[BEEF-vdW] rhombohedral MgO6Sc2Si (R-3): conduction-band effective mass = 1.98 m₀
[PET-MAD-S 1.6 (machine-learned potential)] monoclinic Ag2Ga2STe3 (C2), P = 3 GPa: min. optical phonon freq. at Γ (imag. as negative) = 31.20 cm⁻¹
[PBEsol] Mg3BN3 (P4/mmm), -1.5% biaxial strain in the (001) plane: cell volume per atom = 10 Å^3/atom; vs experiment: unstrained Mg3BN3 (P63/mmc): volume 12.46 Å³/atom (diffraction)
[AM05] cubic barium aluminum niobate (Fm-3m): ⟨ε∞⟩ = 4.982, directionally averaged long-wavelength refractive index = 2.232, birefringence Δn (ne − no) = 0.000
[HSE06] monoclinic intermetallic CaCu2Sn2 (C2/m): D(E) averaged from about 0.2 eV below to about 0.2 eV above EF = 0.280 states/eV per atom, shear modulus (VRH average) = 31.07 GPa, modulus of elasticity (Hill average) = 80.21 GPa, VRH Poisson's ratio = 0.291, polycrystalline longitudinal sound velocity = 4.100 km/s, polycrystalline transverse sound velocity = 2.228 km/s
[HSE06] tetragonal zirconium nickel phosphide (ZrNi2P2) (I4/mmm), (100) plane strained biaxially by +0.5% (remark: without LO-TO splitting): ω_max(Γ) = 479 cm⁻¹
[HSE06] monoclinic intermetallic In5Zn (C2/m) (remark: doubtful: it relaxed to a cell whose proportions differ from the given one's by over 8%): D(E) averaged from about 0.2 eV below to about 0.2 eV above EF = 0.345 states/eV per atom
[LDA] VGeO4 (I-4), -3% uniaxial strain along [001]: magnetic moment = 0.2 Bohr magnetons per atom
[HISS] hexagonal intermetallic YCuSn (P6_3mc): cell volume per atom = 22 Å^3/atom
[PBEsol] Y3Ru2Pt (P4/mmm), on the lattice of Y3Ru2Ni: phonon-limited in-plane resistivity ρab at 300 K = 8.040 uOhm cm, c-axis electron-phonon resistivity at 300 K = 5.185 uOhm cm, electron-phonon coupling strength λ = 0.132, electron mean free path at 300 K = 24.49 nm
[r²SCAN] tetragonal copper arsenide (Cu4As) (I4/m), +1.2% strain applied along the [110] axis (remark: without LO-TO splitting): ω_max(Γ) = 205 cm⁻¹
[MN12-SX] tetragonal Al4AsP3 (P-4m2), +0.8% strain applied along the [100] axis: calculated direct band gap = 2.213 eV
[r²SCAN] tetragonal intermetallic HfMnAu4 (P4/mmm): lattice constant a = 3.489 Å, c lattice constant = 8.719 Å, theoretical density = 15.98 g/cc, mean nearest-neighbour (NN) spacing = 2.839 Å, shortest center-to-vertex distance in the Hf coordination polyhedron = 2.871 Å, longest Hf–X distance (X = first-shell neighbor) = 2.963 Å
[r²SCAN] triclinic cesium mercury zirconium sulfide (Cs2Hg3Zr2S8) (P-1) (remark: without LO-TO splitting): ω_max(Γ) = 382 cm⁻¹
[rVV10] rhombohedral Sb2Te3 (R-3m), +0.8% uniaxial strain along [1-100]: strain energy per atom = 0.316 meV atom⁻¹, uniaxial stress (tension positive) = 0.376 GPa
[LAK] γ-silicon nitride, +1.5% strain applied along the [111] axis: cell volume per atom = 8 Å^3/atom; vs experiment: unstrained Si3N4 (P63/m): volume 10.39 Å³/atom (200 K, diffraction)